Calculated properties

r2SCAN gives a (11-20) slab of rubidium hexafluororuthenate(V) (thickness ≈ 8 Å) a maximum site-projected spin moment of 1.823 μB.
r2SCAN gives the (100) surface of KMoPO5Cl (P4/nmm) (9.7 Å film) a maximum site-projected spin moment of 0.491 μB.
HSE06 gives a (100) film of AgNiO2 (about 10 Å thick (on the ordered crystal's own axes)) a maximum site-projected spin moment of 0.897 μB.
r²SCAN+rVV10 predicts that potassium ferrite (I-42d, No. 122) has a maximum site-projected spin moment of 3.637 μB. Experiment gives KFeO2 (Pbca) an ordered moment of 3.91 μB (for Fe).
LDA predicts that the (101) surface of Mg2TiAu3 (P4/mmm) (6.0 Å film) has a maximum site-projected spin moment of 0.857 μB.
r2SCAN gives germanium at the boron position in Ag2B2MnO6 (R-3, No. 148) (site fraction 1/8) (remark: doubtful: two programs disagree under PBEsol) a maximum site-projected spin moment of 3.765 μB.
HSEsol predicts that the (010) La2ScTiO6 surface (P21/c, No. 14) (film 8.5 angstroms in thickness) has a maximum site-projected spin moment of 0.710 μB.
MS1 gives a two-dimensional crystal of InSnCrF6 (P3, No. 143) (2-layer stack) a maximum site-projected spin moment of 2.845 μB.
PBEsol predicts that the (001) surface of V2TiO5 (Cmcm) (14.6 Å film) (remark: doubtful: the result may have an error that comes from the set-up or the analysis) has a maximum site-projected spin moment of 1.456 μB.
PBEsol gives a neutral Mo vacancy (site 2 of 3) in TiMo3Se4Te4 (P3m1) (36-atom cell) a maximum site-projected spin moment of 0.000 μB.
r2SCAN predicts that RbRuCl6 (R-3m, No. 166) has a maximum site-projected spin moment of 1.898 μB.
PBEsol gives IrNi3Cu2 (P-3m1, No. 164) (remark: doubtful) a maximum site-projected spin moment of 0.358 μB.
HSE06 predicts that the (0001) EuCd2Sb2 surface (P-3m1, No. 164) (film 7.4 angstroms in thickness) has a maximum site-projected spin moment of 6.993 μB.
LDA gives ScZnCrO4 (Imma, No. 74) a maximum site-projected spin moment of 2.249 μB.
r2SCAN gives chromium at the bismuth position (site 1 of 2) in bismuth tantalate (P-1, No. 2) (site fraction 1/4) (remark: doubtful: differences from other cells or methods may come from unequal k-meshes, smearings or other settings) a maximum site-projected spin moment of 2.583 μB.
r2SCAN predicts that a (010) film of Ba3Cu2O5 (about 8 Å thick (on the ordered crystal's own axes), with Ca for the outermost Ba) has a maximum site-projected spin moment of 0.275 μB.
PBEsol gives the (010) surface of double perovskite Ca2FeOsO6 (P21/c) (11.0 Å film) (remark: doubtful) a maximum site-projected spin moment of 3.421 μB.
PBEsol predicts that the (11-20) KHoS2 surface (R-3m, No. 166) (film 4.0 angstroms in thickness) (remark: not the ground state) has a maximum site-projected spin moment of 3.811 μB.
TM gives the (010) surface of Ta2VO6 (C2/m) (3.7 Å film) a maximum site-projected spin moment of 2.498 μB.
r2SCAN gives titanium at the zirconium position in Y3ZrO (R-3m, No. 166) (site fraction 1/7) (remark: doubtful) a maximum site-projected spin moment of 2.321 μB.
HISS gives a (100) film of Sr2RhCuO6 (about 10 Å thick, with C for the outermost O) a maximum site-projected spin moment of 1.307 μB.
LDA predicts that a neutral germanium monovacancy in GeAl2O4 (Ama2, No. 40) (42-atom supercell) (remark: doubtful: the run may have ended in a false, metastable or unconverged electronic or spin state) has a maximum site-projected spin moment of 0.000 μB.
HSE06 predicts that Ba2FeSe (P21/m, No. 11) has a maximum site-projected spin moment of 3.135 μB.
r2SCAN gives manganese at the iridium position (14-fold site) in MgTi2CrIr2Al2 (P-4m2, No. 115) (site fraction 1/8) a maximum site-projected spin moment of 2.984 μB.
PBEsol predicts that phosphorus at the sulfur position in Na2HSI (P21/m, No. 11) (site fraction 1/8) (remark: doubtful: differences from other cells or methods may come from unequal k-meshes, smearings or other settings) has a maximum site-projected spin moment of 0.113 μB.
HSE12 predicts that a two-dimensional crystal of V2CdBr6 (C2/m, No. 12) (2-layer stack) (remark: not the ground state) has a maximum site-projected spin moment of 2.742 μB.
PBEsol predicts that the (100) perovskite InCrO3 surface (film 5.4 angstroms in thickness) (remark: not the ground state) has a maximum site-projected spin moment of 2.267 μB.
mBEEF gives the (010) Mg5VO6 surface (C2/m, No. 12) (film 9.0 angstroms in thickness) a maximum site-projected spin moment of 2.308 μB.
HSE06 gives a neutral potassium monovacancy in RbKNaSb (F-43m, No. 216) (32-atom supercell) a maximum site-projected spin moment of 0.088 μB.
r2SCAN predicts that Fe substituting for Sn in A15 Nb3Sn (Pm-3n) (1 in 8) (remark: doubtful) has a maximum site-projected spin moment of 2.752 μB.
r2SCAN gives the (11-20) MgInVCl6 surface (P312, No. 149) (film 12.6 angstroms in thickness) (remark: doubtful: the result may have an error that comes from the set-up or the analysis) a maximum site-projected spin moment of 1.839 μB.
r2SCAN gives bismuth at the tellurium position (site 2 of 2) in Ba4SeTe3 (Pmmm, No. 47) (site fraction 1/12) (remark: doubtful) a maximum site-projected spin moment of 0.564 μB.